Q: What does GGA-PBE give for a substitutional Al impurity at the Sn site (site 1 of 2) in SnGeSiN₄ (Pm) (1 of 4 replaced) (remark: doubtful)?
A: The net spin moment of the cell is 0.174 μB and the largest spin moment on one atom is 0.105 μB.

Q: What does PET-OMAD-S (machine-learned potential) give for a neutral Se-on-S antisite defect in ordered CdS₀.₅Se₀.₅ (R3m) (pure-element reservoirs, 28-atom supercell)?
A: The formation energy is 0.11 eV.

Task: estimate the revPBE result for a substitutional B impurity at the C site in LiC (Immm) (biaxial ε_∥ = -1.5% on (100), doping level 1/16) (remark: doubtful: it includes the strain energy of another functional's geometry).
Answer: substitution energy 2.63 eV

As measured, WS2 (R3m) has an ionisation energy of 5.74 eV (film, 1 layer).
Task: estimate the HSE06@PBE result for a 2D sheet of rhombohedral WS₂ (2 layers thick) (remark: doubtful).
Answer: ionization energy 5.41 eV